DFT results

Task: estimate the RPBE result for δ-tungsten monocarbide.
Answer: ρλ along the c-axis 28.71 10⁻¹⁶ Ω m²

Task: estimate the PBE+D3(BJ) result for Au2Cu (P-3m1) (+1.5% biaxial strain in the (0001) plane).
Answer: volume per atom 15.8 Å³ per atom

Task: estimate the PET-OMat-S (machine-learned potential) result for NaSmS2 (P4/mmm).
Answer: G_VRH 33.52 GPa, isotropic Young's modulus in the Voigt–Reuss–Hill (VRH) scheme 84.85 GPa, single-crystal elastic constant C11 96.37 GPa, single-crystal elastic constant C12 44.53 GPa, single-crystal elastic constant C13 21.94 GPa and single-crystal elastic constant C33 183.6 GPa

Task: estimate the optB88-vdW result for Ru2Rh (C2/c).
Answer: average DOS within approximately ±0.2 eV of the Fermi level 0.945 states/eV per atom

Q: What does PET-OMat-S (machine-learned potential) give for MgFeF4 (Cmmm) (remark: without LO-TO splitting)?
A: The highest optical phonon frequency at Γ is 482 cm-1.

Task: estimate the DFT (PBEsol) result for BaMgPCl (P4/nmm) (cell parameters taken from BaMgAsCl).
Answer: average nearest-neighbor distance 2.682 angstrom and mean bond length between the P site and its 4 nearest neighbours 2.714 angstrom

Q: What does Stillinger-Weber (force field) give for Cd2ZnSe3 (I-4m2) (-3% biaxial strain in the (001) plane)?
A: The volume per atom is 25.1 Å³ per atom.

Q: What does MACE-MPA-0 (machine-learned potential) give for InGaSe2 (I222) (uniaxially strained by +0.5% along [010])?
A: The volume per atom is 26.8 Å³ per atom.

Q: What does DFT (PBEsol) give for a two-dimensional (2D) nanosheet of zirconium disulphide (under an in-plane biaxial strain of +1%) (remark: without LO-TO splitting)?
A: The highest optical phonon frequency at Γ is 335 cm-1.

Q: What does DFT (PBEsol) give for Ba2HfRuO6 (Fm-3m) (uniaxial [001] strain of +1.5%, laterally clamped)?
A: The average DOS within approximately ±0.2 eV of the Fermi level is 0.281 states/eV per atom, the spin polarisation of the electronic states near the Fermi level is -93.25 %, the largest single-site spin moment (m_max) is 1.362 Bohr magnetons, the strain energy is 2.977 meV per atom and the σ (uniaxial, tension positive) is 4.987 GPa.

Q: What does DFT (PBE) give for rutile TaO2 (P42/mnm)?
A: The density ρ is 9.849 g cm⁻³, the average nearest-neighbor distance is 2.022 angstrom, the a-axis lattice constant is 4.997 angstrom, the c is 2.876 angstrom and the shortest distance between tantalum and a neighbouring atom is 2.022 angstrom.
As measured, TaO2 (P42/mnm) has a density of 10 g/cm³ (tetragonal, 298 K) and a = 4.71, c = 3.06 Å (rutile).

Task: estimate the optB88-vdW result for BiSbO2Te2 (Cmmm) (at 1.5 GPa).
Answer: average DOS within approximately ±0.2 eV of the Fermi level 0.364 states/eV per atom

Q: What does DFT (LDA) give for sphalerite-type cadmium(II) telluride?
A: The calculated energy gap is 0.71 eV.
As measured, it has a band gap of 1.45 eV (cubic).

Q: What does RPBE give for K2TaNbO6 (R3m) (+4.5% equibiaxial strain in (0001), other strain components zero)?
A: The calculated energy gap is 2.79 eV.
When unstrained KTa0.5Nb0.5O3 (alloy) is measured, the band gap is 3.6 eV.

Task: estimate the DFT (r2SCAN) result for RuAu4 (R-3m) (+1.5% biaxial strain in the (0001) plane, other dimensions held).
Answer: average DOS within approximately ±0.2 eV of the Fermi level 0.511 states/eV per atom, spin polarisation of the electronic states near the Fermi level -24.00 % and largest single-site spin moment (m_max) 1.521 Bohr magnetons

Q: What does DFT (PBEsol) give for Ca2TiSnO6 (Pmm2)?
A: The density ρ is 4.529 g cm⁻³, the average nearest-neighbor distance is 2.006 angstrom, the a-axis lattice constant is 3.914 angstrom, the b-axis length is 7.786 angstrom, the c is 4.124 angstrom and the mean bond length between the Ca site and its 12 nearest neighbours is 2.822 angstrom.

Task: estimate the PET-MAD-S 1.6 (machine-learned potential) result for HfWGeSiO8 (P-1).
Answer: bulk modulus 263 GPa

Task: estimate the DFT (PBEsol) result for gadolinium nickel borocarbide (I4/mmm).
Answer: E_f -0.54 eV per atom

Q: What does PW91 give for HfTa2C3 (Immm) (-0.5% biaxial strain in the (001) plane)?
A: The average DOS within approximately ±0.2 eV of the Fermi level is 0.281 states/eV per atom, the strain energy is 1.210 meV per atom and the average in-plane stress (σxx + σyy)/2 (tensile > 0) is -3.310 GPa.

Task: estimate the PET-OMAD-S (machine-learned potential) result for ZrHfC2 (P4/mmm).
Answer: G_VRH 147.2 GPa, isotropic Young's modulus in the Voigt–Reuss–Hill (VRH) scheme 362.4 GPa, single-crystal elastic constant C11 416.4 GPa, single-crystal elastic constant C12 171.3 GPa, single-crystal elastic constant C13 85.54 GPa and single-crystal elastic constant C33 500.3 GPa

Q: What does DFT (PBEsol) give for KCr3O8 (C2/m) (uniaxially strained by -1% along [001])?
A: The distance from Cr to its farthest first-shell neighbor is 1.919 angstrom and the mean lateral strain ε_lat is 0.199 %.

Task: estimate the DFT (PBEsol) result for Pb2TiNbO6 (P4/mmm).
Answer: net spin moment 0.01 μ_B/atom

Task: estimate the DFT (PBEsol) result for manganese monoselenide (P63/mmc) (at p = 8 GPa) (remark: not the ground state).
Answer: min. optical phonon freq. at Γ (imag. as negative) 151.2 cm-1

Task: estimate the PBE0 result for ScTlTe2 (I4/mcm).
Answer: calculated energy gap 2.27 eV

Q: What does PBE+D3(BJ) give for PVSe4 (P-6m2)?
A: The net spin moment is 0.16 μ_B/atom.

Task: estimate the TPSS result for Ge2Bi2Se2Te3 (Cm) (remark: doubtful: the gap is so narrow that the bands may be inverted).
Answer: electron band mass 0.13 mₑ

Q: What does DFT (PBE) give for ScAlN2 (P4/mmm)?
A: The G_VRH is 168.4 GPa, the isotropic Young's modulus in the Voigt–Reuss–Hill (VRH) scheme is 400.1 GPa, the single-crystal elastic constant C11 is 465.4 GPa, the single-crystal elastic constant C12 is 49.88 GPa and the single-crystal elastic constant C13 is 130.0 GPa.

Q: What does mBJ give for GaAl7N8 (P3m1) ((0001) in-plane biaxial strain of -2.25%)?
A: The directional harmonic mean hole mass ⟨1/mh*⟩⁻¹ is 0.827 mₑ.

Q: What does revPBE give for silicon(IV) selenide (I-42d)?
A: The volume per atom is 29.0 Å³ per atom.
When SiSe2 (Ibam) is measured, the volume is 28.28 Å³/atom (diffraction).

Q: What does DFT (PBEsol) give for CaMn2Sb2 (P-3m1) (at p = 2 GPa)?
A: The volume per atom is 23.2 Å³ per atom.

Q: What does DFT (PBEsol) give for MgZnTe2 (P3m1) (+4.5% biaxial strain in the (11-20) plane, other dimensions held) (remark: doubtful)?
A: The average high-frequency dielectric constant is 7.455 and the direction-averaged n(0) is 2.731.

Q: What does SevenNet-l3i5 (machine-learned potential) give for SrAuBi (P63/mmc) ((10-10) in-plane biaxial strain of -0.5%)?
A: The min. optical phonon freq. at Γ (imag. as negative) is -25.44 cm-1.